## AgGeSeF [P4/nmm]
DFT (LDA) results
direction-averaged hole mass m$_h$ (harmonic mean): 0.391 m₀

## In2SeS [R3m]
DFT (LDA) results
effective mass of electrons: 0.08 m₀

## AuInBa$_6$ [I4/mmm]
WC results
remark: doubtful: it includes the strain energy of another functional's geometry
enthalpy of formation: -0.26 eV/atom

## Ni$_2$RhCr [F222], -1.2% (001) biaxial strain
DFT-r2SCAN results
remark: doubtful
net magnetic moment μ: 0.00 μB per atom

## MgTe [F-43m], at 4.5 GPa
DFT-r2SCAN results
volume per atom: 30.6 Å^3/atom
measured: MgTe (P63mc) at ambient pressure: volume = 33.00 Å³/atom (diffraction)

## V2CoNi3 [P4/mmm]
DFT-HSE06 results
remark: doubtful: the cell isn't fully relaxed
N(E) within ~0.2 eV of E$_F$: 0.502 states/eV per atom
spin polarization near the Fermi level: -3.30 %
largest on-site spin moment: 2.194 Bohr magnetons

## NaCdF3 [R3c], -2% uniaxial strain along [11-20]
DFT-HSE06 results
a-axis lattice constant: 5.772 angstrom
cell parameter along the c axis: 15.35 angstrom
density: 4.390 g/cm^3
average nearest-neighbor distance: 2.222 angstrom
shortest Na–X distance (X in the first shell): 2.257 angstrom
maximum first-shell bond length around sodium: 2.401 angstrom

## N [Pa-3]
DFT (LDA) results
energy at which optical absorption first reaches 10 per micrometre: 7.983 eV
reflectivity R(λ = 589 nm): 4.073 %
real refractive index (589 nm): 1.506
optical extinction coefficient at a wavelength of 589 nm: 0.000
real refractive index (193 nm): 1.704
optical extinction coefficient at a wavelength of 193 nm: 0.000
measured: N2 (Pa-3): refractive index = 1.22 (film, at 632.8 nm, 20 K)